DFT results

ordered RuGe0.5Si0.5 (space group #4), +2.4% biaxial strain in the (010) plane / DFT (r2SCAN) / cell volume per atom: 14.0 Å³ per atom
Ga2AlN2P (space group Imm2) / mBJ / E_onset (α = 10 μm⁻¹): 3.869 eV / optical reflectivity at a wavelength of 589 nm: 19.18 % / real refractive index (589 nm): 2.558 / imaginary refractive index (589 nm): 0.013 / real refractive index (193 nm): 2.644 / imaginary refractive index (193 nm): 1.726
LiRhSe2 (space group #164), at 4 GPa / DFT (LDA) / cell volume per atom: 16.1 Å³ per atom
CuFeO2 (space group #194), spins up-down-up-down / WC / total magnetic moment per atom: 0.00 μB per atom [experiment: CuFeO2 (delafossite, rhombohedral, R-3m): saturation moment per atom 1.25 μB (powder, in a saturating field, 8 K, pulsed-field magnetization)]
GeClF3 (space group #36), at 3 GPa / r2SCAN+D3(BJ) / calculated energy band gap: 5.06 eV
ScU3Cu8Si8 (space group I4mm), +4.5% biaxial strain in the (001) plane / DFT (r2SCAN) / cell volume per atom: 16.1 Å³ per atom
BaNb2O6 (space group #60) / DFT (PBEsol) / directionally averaged hole effective mass (harmonic mean): 3.376 m_e
Sn4SSe6Te (space group #156) / rVV10 / density of states within about 0.4 eV of the Fermi energy: 0.246 states/eV per atom